{"formula": "ZnF2", "sg": "Pbcn", "xc": "PBE+D3(BJ)", "average electron effective mass [m_e]": 0.43}
{"formula": "SnGeSSe", "sg": "Pmc2_1", "xc": "LDA", "remark": "doubtful", "average electron effective mass [m_e]": 0.18}
{"formula": "Pb2AlNbO6", "sg": "Pmm2", "xc": "LDA", "remark": "doubtful", "average electron effective mass [m_e]": 0.98}
{"formula": "Al2SeS", "sg": "P-6m2", "case": "(0001) plane strained biaxially by +3%", "xc": "PBEsol+D3(BJ)", "average electron effective mass [m_e]": 0.64}
{"formula": "InGa3O6", "sg": "R3", "case": "ε_biax = +3% in the (0001) plane, all other strains zero", "xc": "LDA", "average electron effective mass [m_e]": 0.18}
{"formula": "Sr3HfZr2O9", "sg": "P4/mmm", "case": "under uniaxial strain of -1% in the [001] direction", "xc": "revTPSS", "average electron effective mass [m_e]": 0.50}
{"formula": "InGa4AlP6", "sg": "R3", "xc": "PBE", "average electron effective mass [m_e]": 0.15}
{"formula": "Sn3GeO8", "sg": "C2/m", "xc": "LDA (VWN)", "average electron effective mass [m_e]": 0.18}
{"formula": "WS2", "sg": "P63/mmc", "xc": "PBE+D3(BJ)", "average electron effective mass [m_e]": 0.50}
{"formula": "ScGaN2", "sg": "Cm", "case": "-0.75% biaxial strain in the (001) plane", "xc": "LDA", "average electron effective mass [m_e]": 0.73}
{"formula": "RbLaS2", "sg": "R-3m", "case": "under uniaxial strain of +1.6% in the [0001] direction", "xc": "PBE", "average electron effective mass [m_e]": 0.66}
{"formula": "KLaSn2O6", "sg": "P4/mmm", "xc": "PBEsol", "average electron effective mass [m_e]": 0.17}
{"formula": "Ag2In2IClBr2", "sg": "P4mm", "xc": "r2SCAN", "average electron effective mass [m_e]": 0.43}
{"formula": "InBr", "case": "isolated sheet", "xc": "r2SCAN", "average electron effective mass [m_e]": 0.31}
{"formula": "MoSeTe", "sg": "P-3m1", "case": "(0001) plane strained biaxially by +2.4%", "xc": "GLLB-SC", "average electron effective mass [m_e]": 0.79}
{"formula": "InAlO3", "sg": "R3m", "case": "same cell size and shape as GaAlO3", "xc": "WC", "average electron effective mass [m_e]": 0.36}
{"formula": "AgReO4", "sg": "I41/a", "case": "+3.6% biaxial strain in the (100) plane", "xc": "WC", "average electron effective mass [m_e]": 1.03}
{"formula": "Mg2PI", "sg": "R3m", "xc": "PBE+D3(BJ)", "average electron effective mass [m_e]": 0.19}
{"formula": "γ-CuI", "sg": "F-43m", "case": "+2% biaxial strain in the (111) plane", "xc": "rSCAN", "average electron effective mass [m_e]": 0.18, "measured": "unstrained CuI (F-43m): electron mass 0.3 m_e (quoted handbook value)"}
{"formula": "Ge4N4OS", "sg": "Cm", "xc": "LDA", "average electron effective mass [m_e]": 0.29}
{"formula": "ScInO3", "sg": "C2/m", "case": "same cell size and shape as GaInO3", "xc": "vdW-DF-cx", "average electron effective mass [m_e]": 0.42}
{"formula": "InP3O9", "sg": "Cc", "case": "ε_biax = +1.6% in the (001) plane, all other strains zero", "xc": "PBE", "average electron effective mass [m_e]": 0.62}
{"formula": "CdMnCl4", "case": "isolated sheet, uniaxially strained in-plane by -1%, normal to a shortest lattice vector", "xc": "PBE+U", "average electron effective mass [m_e]": 0.47}
{"formula": "CdPb6Se2Te5", "sg": "R3m", "xc": "LDA", "remark": "doubtful: the gap is so narrow that the bands may be inverted", "average electron effective mass [m_e]": 0.34}